PBE0 gives Ba8Sn4S15 in Pca21 (on the r2SCAN+rVV10 structure) a theoretical smallest direct band-gap energy E_g,dir of 3.55 eV. As measured, it has a band gap of 2.31 eV (orthorhombic).
BLYP predicts that potassium metavanadate in Pbcm has a high-frequency dielectric constant of 3.08.
PBE0 predicts that hexagonal tantalum diboride has a unit-cell parameter a of 3.093 Å and a lattice constant c of 3.280 Å. Experimentally, it has a = 3.088 Å (AlB2 type, X-ray diffraction).
optB88-vdW predicts that Ag2MoI4O14 in C2/c has an E_form of -0.73 eV/atom.
r2SCANh gives LaVI5O16 in P21/c a theoretical smallest direct band-gap energy E_g,dir of 2.96 eV.
r2SCANh predicts that magnesium niobate in Pbcn has an ε_s of 21.1. When it is measured, the static permittivity is 21.4 (ceramic, at microwave frequency).
G0W0 from PBE predicts that HgIn2S4 in Fd-3m (on the r2SCAN structure) has a theoretical smallest direct band-gap energy E_g,dir of 1.42 eV. In the lab, HgIn2S4 (Fd-3m) shows a smallest direct gap of 1.75 eV (optical reflection).
revPBE gives Y2Mo4O15 in P21/c a unit-cell parameter a of 7.284 Å, a lattice constant b of 9.726 Å, a lattice constant c of 10.812 Å and a crystallographic angle β of 103.90 deg. Measurements on it find a = 6.811, b = 9.583, c = 10.512 Å (monoclinic, single crystal, 293 K, single-crystal X-ray diffraction, on the paper's own axes).
HSE06+D3 gives K2Ce(PO4)2 in I41/amd a theoretical energy gap of 3.42 eV. When K2Ce(PO4)2 (P21/c) is measured, the band gap is 2.46 eV (optical absorption).
vdW-DF-cx predicts that RbPb2Cl5 in P21/c has a theoretical energy gap of 3.58 eV. Experimentally, it has a band gap of 4.83 eV (monoclinic).
PBEsol gives orthorhombic barium orthosilicate in Pnma a unit-cell parameter a of 7.459 Å, a lattice constant b of 5.750 Å and a lattice constant c of 10.197 Å. Experimentally, Ba2SiO4 (Pnma) has a = 7.513, b = 5.772, c = 10.225 Å (diffraction, on the paper's own axes).
r2SCAN+rVV10 gives A15 V3Ge in Pm-3n a unit-cell parameter a of 4.724 Å. Experimentally, it has a = 4.769 Å (beta-W type (A15), X-ray diffraction).
r2SCAN gives Magnéli phase tetratitanium heptoxide a cohesive energy E_coh of 6.76 eV/atom. As measured, it has a cohesive energy of 6.5843 eV per atom (triclinic, 0 K).
r2SCAN predicts that Sr(NO3)2 in Pa-3 (on the r2SCAN+rVV10 structure) (remark: of the electrons alone, at long wavelengths) has a refractive index of 1.59 and a refractive index anisotropy (Δn) of 0.000. Experiment gives it a refractive index of 1.588 (single crystal, at 589 nm, 298 K).
r2SCAN+U, with HSE06's ε∞ predicts that rock-salt manganese(II) oxide has a highest zone-center phonon frequency with LO-TO splitting of 541 cm^-1 and an ω_LO(q → 0) of 541 cm^-1. Experiment gives it a zone-centre LO phonon of 552 cm⁻¹ (rocksalt, 298 K, IR reflectance).
r2SCANh gives LiF in Fm-3m a theoretical energy gap of 11.51 eV. As measured, it has a band gap of 13.7 eV (single crystal, direct).
vdW-DF-cx gives α-Cd3P2 in P42/nmc a mean atomic volume of 23.3 Å³/atom. In experiments on Cd3P2 (Pn-3m), the volume is 22.25 Å³/atom (diffraction).
PBE0 predicts that chalcopyrite copper indium diselenide has a theoretical energy gap of 1.44 eV. Experimentally, CuInSe2 (I-42d) has a band gap of 1.04 eV (chalcopyrite).
BEEF-vdW gives lutetium nickel borocarbide in I4/mmm a stiffness matrix element C33 of 297 GPa, a stiffness matrix element C44 of 53.2 GPa and a stiffness matrix element C66 of 136 GPa. Experiment gives it a C33 of 306.8 GPa (77 K, ultrasonic phase method), a C44 of 59.7 GPa (77 K, ultrasonic phase method) and a C66 of 157.1 GPa (77 K, ultrasonic phase method).
MS2 gives spinel cadmium chromium sulfide an E_form of -0.94 eV/atom.
r2SCAN gives YAu2 in I4/mmm a unit-cell parameter a of 3.727 Å and a lattice constant c of 9.014 Å. Experiment gives it a = 3.691, c = 8.959 Å (MoSi2 type).
r2SCANh gives Pb4Ga4GeS12 in P-421c a theoretical energy gap of 3.26 eV. Experimentally, Pb4Ga4GeS12 (P-421c) has a band gap of 2.35 eV (optical spectrum).
r2SCANh gives eulytite (bismuth orthosilicate) a theoretical energy gap of 5.35 eV. As measured, Bi4Si3O12 (I-43d) has an optical gap of 4.35 eV (single crystal, transmission cut-off wavelength).
PBE+D3 predicts that tetrahydroxydiboron in P21/c has a mean atomic volume of 9.1 Å³/atom. When it is measured, the volume is 8.98 Å³/atom (273 K, diffraction).
RPBE predicts that A15 V3Si in Pm-3n has a magnetic moment of 0.00 μB/atom.
HSE06+D3 predicts that Cd4As2Br3 in Pa-3 has a unit-cell parameter a of 12.537 Å. In the lab, Cd4As2Br3 (Pa-3) shows a = 12.625 Å (150 K, diffraction).
revPBE gives rock-salt ScN in Fm-3m an E_form of -1.75 eV/atom. In the lab, it shows a formation enthalpy of -284.5 kJ/mol (single crystal, 298 K).
HSE06 gives Ag2PdO2 in Immm (on the r2SCAN structure) a theoretical smallest direct band-gap energy E_g,dir of 2.24 eV.
MACE-MPA-0 (a learned potential that was trained on PBE), at its own relaxed structure and not DFT's gives CsCl-type ScRu an E_form of -0.53 eV/atom. Measurements on it find a formation enthalpy of -89 kJ/mol (give or take 0.023, by direct synthesis calorimetry).
MACE-MPA-0 (a learned potential that was trained on PBE), at its own relaxed structure and not DFT's predicts that pyrite-type nickel diselenide has an E_form of -0.24 eV/atom. When NiSe2 (Pa-3) is measured, the formation enthalpy is -109 kJ/mol (give or take 0.044, at 298 K).
HSE06+D3 predicts that LuCoC2 in Amm2 has a mean atomic volume of 10.9 Å³/atom.
vdW-DF2 gives LuCo3B2 in P6/mmm a magnetic moment of 0.00 μB/atom.